Simulation summary

[PBE+D3(BJ)] CaAg intermetallic (Cmcm): ΔH_f = -0.28 eV/atom [experiment: formation enthalpy = -56 kJ/mol, or -0.29 eV per atom (by solution calorimetry)]
[DFT-LDA] lead tin oxide PbSn2O3 (P21/m) (remark: doubtful: it includes the strain energy of another functional's geometry): ΔH_f = -1.46 eV/atom
[DFT (PBE)] strontium copper germanide SrCu2Ge2 (I4/mmm) (remark: doubtful: it includes the strain energy of another functional's geometry): ΔH_f = -0.37 eV/atom
[PET-OMAD-S (machine-learned potential)] tantalum lead selenide TaPbSe2 (P-6m2): ΔH_f = -0.69 eV/atom